Computed values

[r2SCAN] tetragonal Hf2TaNbC4 (hafnium tantalum niobium carbide) (I4/mmm), neutral interstitial N (N(i)), 32-atom cell: largest shift of a host atom = 0.605 Å
[r2SCAN] triclinic In7P5Sb2 (P1), neutral interstitial H (H(i)), 28-atom cell: largest shift of a host atom = 0.468 Å
[r²SCAN+D3(BJ)] In3GaSe2S2 (Pm): lattice constant a = 6.720 Å, lattice constant b = 3.858 Å, lattice constant c = 8.514 Å, density = 4.950 g/cm³, mean distance to the nearest neighbour = 2.492 Å, β of the conventional cell = 104.8 °
[r²SCAN+rVV10] tetragonal CoPtNi3Al3 intermetallic (P4mm), (110) facet, 8.0 Å film: work function = 4.99 eV
[HSE06] HfIr3 (Pm-3m): bulk modulus = 308 GPa [measured: bulk modulus = 279 GPa (powder, high-pressure X-ray diffraction)]
[PBEsol] triclinic Pd4Au7 intermetallic (P-1), (100) facet, 9.6 Å film: work function = 5.09 eV
[PBEsol] cubic VRh3 intermetallic (Pm-3m), (311) facet, 6.8 Å film: work function = 4.54 eV
[GW (G0W0 from r²SCAN)] beta-TiAl2O5 (Cmcm): calculated widest gap near the Fermi level = 5.639 eV, calculated gap between filled and empty levels = 5.639 eV
[PBEsol] hexagonal ZrMo2N3 (zirconium molybdenum nitride) (P63/mcm), Ru-for-Mo substitution (Ru(Mo)), 1 in 12: density of states within about 0.4 eV of the Fermi level = 0.474 states/eV per atom
[PET-OMat-S (machine-learned potential)] Cd2Zn2SSe3 (Amm2), Bi substituting for Se (site 2 of 2), 1 in 12: substitution energy = 2.59 eV
[HSE06] orthorhombic ordered Si0.5Ge0.25Sn0.25 (010) (Fmm2), 19.4 Å film, hydrogen-capped: calculated smallest direct gap = 1.026 eV
[HSE06] LaAu2ZnGa (I-4m2), Ag substituting for Au, 1 in 10: density of states within about 0.4 eV of the Fermi level = 0.510 states/eV per atom
[PBEsol] orthorhombic Sr8MgIn2 intermetallic (Immm), (010) facet, 9.6 Å film: surface energy = 0.49 J/m2
[r2SCAN] tetragonal V8Au intermetallic (I4/mmm), (101) facet, 11.6 Å film: work function = 3.73 eV
[r²SCAN+rVV10] hexagonal Sr2PdCuAs2 (strontium palladium copper arsenide) (P-6m2), Ba-for-Sr substitution (Ba(Sr)), 1 in 8: substitution energy = 0.17 eV
[PBEsol] Ti2RuZn (P4/mmm): density of states within about 0.4 eV of the Fermi level = 0.567 states/eV per atom
[PBEsol] MnNi5 intermetallic, slab cut parallel to the (10-10) plane, about 7 Å thick ({11-20} on the underlying hexagonal axes), with Pt for the outermost Ni: density of states within about 0.2 eV of the Fermi level = 1.590 states/eV per atom, spin polarisation near the Fermi level = -17.08 %, largest spin moment on one atom = 3.106 μB
[AM05] tetragonal LaCoIn5 intermetallic (P4/mmm), Zr-for-La substitution (Zr(La)), 1 in 4 (remark: doubtful: it includes the strain energy of another functional's geometry): substitution energy = 1.06 eV
[vdW-DF2] orthorhombic V5Ir intermetallic (Cmmm), (010) facet, 12.5 Å film: work function = 4.87 eV
[PBEsol] hexagonal MgCuP (magnesium copper phosphide) (P63mc), (11-20) facet, 5.9 Å film (remark: doubtful: the cells may differ in a second way, such as a distortion that only some of them made, so their differences needn't come from the stated change): electron affinity = 3.59 eV
[HSE06] trigonal GaInPSb (P3m1), S-for-P substitution (S(P)), 1 in 9: calculated widest gap near the Fermi level = 0.283 eV, calculated gap between filled and empty levels = 0.000 eV
[r2SCAN] monoclinic Nb4Au intermetallic (C2/m), (001) facet, 5.4 Å film: mean distance to the nearest neighbour = 2.618 Å, distance between the film's outermost nuclei = 4.043 Å, shortest distance between two atoms = 2.569 Å
[SOGGA] rhombohedral Ba8RhAu4 intermetallic (R-3m): density of states within about 0.4 eV of the Fermi level = 0.730 states/eV per atom
[LDA] monoclinic Ti2Al5 intermetallic (C2/m), (100) facet, 11.3 Å film: density of states within about 0.2 eV of the Fermi level = 0.820 states/eV per atom
[HSE03] Lu2Si2O7 (C2/m), Rh substituting for Si, 1 in 6: calculated widest gap near the Fermi level = 2.309 eV, calculated gap between filled and empty levels = 2.309 eV, net spin moment of the cell = 1 μB, largest spin moment on one atom = 0.518 μB [measured: undoped Lu2Si2O7 (C2/m): optical gap = 7.15 eV (10 K, exciton peak in synchrotron VUV luminescence excitation)]
[r2SCAN] triclinic Cs3YF6 (cesium yttrium fluoride) (P-1), neutral missing F atom (v(F)) (site 3 of 3), 30-atom cell: net spin moment of the cell = 1 μB
[HISS] tetragonal Fr5AuBr4 (francium gold bromide) (I4/mmm), (100) facet, 10.3 Å film: ionization potential = 4.62 eV
[r2SCAN] monoclinic Mg2Cd2ZnTe5 (magnesium cadmium zinc telluride) (Cm), Sb-for-Te substitution (Sb(Te)) (site 1 of 5), 1 in 15: lattice constant a = 7.850 Å, lattice constant b = 4.537 Å, lattice constant c = 18.89 Å, mean distance from the doped site to its 4 nearest neighbours = 2.771 Å, change in volume per atom = 0.033 %
[HSE06] rhombohedral Na3K3AsP2H3 (R3): volume = 23.8 Å³/atom
[vdW-DF] La3Pt2Cu4 intermetallic, slab cut parallel to the (001) plane, about 8 Å thick ({10-11} on the underlying hexagonal axes), with Au for the outermost Cu: calculated band gap = 0.00 eV
[PBEsol] L12 Ni3Fe (Pm-3m), Mo substituting for Fe, 11.1% Mo: lattice constant a = 3.502 Å, mean distance from the doped site to its 12 nearest neighbours = 2.497 Å, change in volume per atom = 1.169 %
[r²SCAN+rVV10] HPbOI (C2/m), neutral F interstitial, 32-atom cell (remark: doubtful: the cell, or its vacuum, may be too small for this result): largest shift of a host atom = 0.473 Å